Calculations on L12 Pt3Ti (at 12 GPa) with MS-PBEl yield a volume of 14 Å³ per atom. In the lab, Pt3Ti (Pm-3m) at ambient pressure shows a volume of 14.80 Å³/atom (diffraction).
Calculations on In2SeI4 (I4/mmm) with LDA yield a volume of 36 Å³ per atom.
Calculations on Hg2Zn2SeTe3 (P3m1) with r2SCAN yield a volume of 31 Å³ per atom.
Calculations on VGa3O7 (R3m) (-1% biaxial strain in the (11-20) plane) with r2SCAN yield a volume of 12 Å³ per atom.